Formula; Symmetry; System; Functional; Volume [Å³/atom]; experiment
HfVO4; Cmmm, orthorhombic; -; PET-OMat-S (machine-learned potential); 12; -
ZrSb2; Fddd; -2.25% biaxial strain in the (100) plane; MACE-MPA-0 (machine-learned potential); 22; unstrained ZrSb2 (Pnnm): volume = 24.13 Å³/atom (diffraction)
Ga5Al2SbAs6; R3m, rhombohedral; -; DFT-PBEsol; 24; -
PbSrZr2O6; P4/mmm, tetragonal; -; DFT-PBE; 15; -